Simulation summary

Mg₆LaCa (Amm2) by r²SCAN (remark: metallic, and in good metals electrons carry most of the heat) => bulk over shear modulus 2.16, longitudinal sound speed 4.68 km/s, transverse sound speed 2.50 km/s, mean sound speed 2.80 km/s, Debye temperature 276 K, minimum lattice thermal conductivity 0.59 W/(m K)
Co₂FeV₃P₆O₂₄ (P1) by r2SCAN+U shifted to the HSE06 gap => refractive index at 589 nm (at 20° from c) 1.50, refractive index at 589 nm (nearly perpendicular to the ac plane) 1.71, refractive index at 589 nm (at 49° from a) 1.80
Pd6AuBi2 (C2/m) by r²SCAN => mean interband ε2 from 800 to 2500 nm 42
Zn₆TaZr₂ (P6/mmm) by r²SCAN => formation energy -0.22 eV/atom
CdZn2S3 (Cc) by r²SCAN => bulk over shear modulus 2.57, longitudinal sound speed 4.97 km/s, transverse sound speed 2.51 km/s, mean sound speed 2.82 km/s, Debye temperature 303 K, minimum lattice thermal conductivity 0.72 W/(m K)
AuHgO₂ (P1̄) by r²SCAN => volume 15.1 Å³/atom
CuTi₆C₄ (Cmcm) by r²SCAN => volume 11.7 Å³/atom
AlMnP (Pnma) by r²SCAN => permittivity at 633 nm (ε1) 13, permittivity at 633 nm (ε2) 26
palladium(II) selenite (Pnma) by r²SCAN => theoretical band gap 1.37 eV [measured: PdSeO3 (P21/m): optical gap = 2.71 eV (nanostructure, 2 layers, UV-vis absorption)]
Ca₆Si₂NH (P2₁/c) by r²SCAN => distance to the next valence band 0.01 eV
ScTaNi2Sn2 (R3m) by r²SCAN => volume 18.2 Å³/atom
C₄H₆PtS₆ (P2₁/c) by r2SCAN with spin–orbit coupling => valence spin splitting 0.00 meV, valence spin splitting coefficient α 0.00 eV Å, conduction spin splitting 0.00 meV, conduction spin splitting coefficient α 0.00 eV Å
ZnNi₂Nb (P4/mmm) by r²SCAN => nearest neighbours (Ni–Zn) 2.48 Å, nearest neighbours (Nb–Ni) 2.69 Å
Mg₂₄La₅ (I4̄3m) by r²SCAN => volume 26.1 Å³/atom
Cu₁₂Sc (I4/mmm) by r²SCAN => mean interband ε2 from 800 to 2500 nm 47
InZn₅Zr₆ (Immm) by r²SCAN => interband ε2 (0.5 eV) 34, interband ε2 (0.75 eV) 32, interband ε2 (1 eV) 28, interband ε2 (1.25 eV) 26, interband ε2 (1.5 eV) 28, interband ε2 (2 eV) 26
YCeNa₂Se₄ (P2/m) by r2SCAN+rVV10 => formation energy -1.97 eV/atom
CdTlRbSe₂ (C2/m) by r2SCAN+rVV10 => electron mass (along c) 0.35 m_e, electron mass (along b) 0.44 m_e, electron mass (normal to the bc plane) 20 m_e
Pd₅TeSe₁₂ (C2/m) by r2SCAN+rVV10 => field gradient Vzz (Te) 5.47 ×10²¹ V/m², field gradient's asymmetry (Te) 0.04
Sn₂InY (P4/mmm) by r²SCAN => electrons per atom (filled shells, Y 4d) 2.3, band centre from the Fermi level (filled shells, Y 4d) -2.74 eV, electrons per atom (filled shells, In 5s) 1.3, band centre from the Fermi level (filled shells, In 5s) -5.37 eV, electrons per atom (filled shells, In 5p) 1.9, band centre from the Fermi level (filled shells, In 5p) -3.66 eV
V2FeNiIr2Al2 (P-4m2) by r²SCAN => resistivity times mean free path along worst axis 22.0 ×10⁻¹⁶ Ω m², spin polarisation of current 3 %
Rb₂IBr (R3̄m) by r2SCAN+rVV10 => formation energy -1.84 eV/atom
AuRb₂Br₂Cl₂ (P1̄) by r2SCAN+rVV10 => volume 32.8 Å³/atom
Cm₄VO₄Se₄ (C2/m) by r²SCAN => formation energy -2.66 eV/atom